Calculated properties

With rev-vdW-DF2, we obtain for 2H-WS2 (P63/mmc) (-1.5% uniaxial strain along [1-100]) a lowest optical phonon at the zone centre (negative if imaginary) of 25.29 cm⁻¹, a mean lattice thermal conductivity at 300 K of 122.3 W/(m K), a lattice thermal conductivity across the c axis at 300 K of 182.0 W/(m K), a lattice thermal conductivity along the c axis at 300 K of 2.971 W/(m K) and a mean lattice thermal conductivity at 300 K with a single isotope of each element of 166.1 W/(m K). Experiment gives unstrained WS2 (P63/mmc) a thermal conductivity of 53 W/(m K) (bilayer), a thermal conductivity of 124 W/(m K) (in the basal plane, 295 K) and a thermal conductivity of 2.9 W/(m K) (along c, 295 K, frequency-domain thermoreflectance).
With r2SCAN+rVV10, we obtain for AlPb (P4/mmm) (remark: doubtful) a density of states within about 0.4 eV of the Fermi level of 0.511 states/eV per atom.